In the lab, PbCsI3 (Pnma) shows a volume of 44.51 Å³/atom (295 K, diffraction). We ran r2SCAN on PbCsI3 [#63] and found that its volume per atom is 47.0 Å³/atom.
When Cu2Ag [I4/mmm] is calculated with RPA@r²SCAN, the structural energy difference relative to the P63/mmc form is -65.71 meV atom⁻¹.
When LiCdCl3 [C2/m] is calculated with r²SCAN+rVV10, the effective mass of electrons is 0.49 m_e.
We ran SOGGA on WZr4N5 [#166] and found that its average DOS within approximately ±0.2 eV of the Fermi level is 0.397 states/eV per atom.
Experimentally, ZnSe (F-43m) has a formation enthalpy of -163 kJ/mol (298 K). When ZnSe [#194] is calculated with LDA (remark: doubtful: it includes the strain energy of another functional's geometry), the formation enthalpy is -0.38 eV atom⁻¹.
When VHfS3Se [#6] is calculated with PBEsol+DMFT, the maximum long-time d-shell magnetic moment in the paramagnetic phase is 0.950 μ_B, the largest unscreened (instantaneous) d-shell local moment is 1.933 μ_B and the m*/m_band is 1.810.
We ran r2SCAN on Li2RbCsGeO4 [#2] (at the lattice parameters of CsRbLi2SiO4) (remark: doubtful) and found that its mh* (harmonic average over directions) is 4.007 m_e.
We ran r²SCAN+rVV10 on Nb2O5 [#2] (at p = 12 GPa) and found that its mh* (harmonic average over directions) is 1.075 m_e.
In experiments on LuNiO3 (Pnma), the ordered moment is 1.4 μB (for Ni, the larger of two Ni sites' moments, at 2 K, by neutron diffraction, on a powder). We ran HSE06 on LuNiO3 [Pnma] (+4.5% shear strain between [010] and [100]) and found that its average DOS within approximately ±0.4 eV of the Fermi level is 0.088 states/eV per atom, its spin polarization near the Fermi level is 100 % and its max. atomic spin moment ms is 1.164 μ_B.
When Bi2NiCoIn2 [#160] is calculated with PBEsol, the formation enthalpy is 0.02 eV atom⁻¹.
When AlMg2 [#11] is calculated with r2SCAN, the theoretical bandgap energy is 0.00 eV.
When Ni11Hf9 [#87] (at p = 4 GPa) is calculated with PBEsol, the average DOS within approximately ±0.4 eV of the Fermi level is 0.678 states/eV per atom.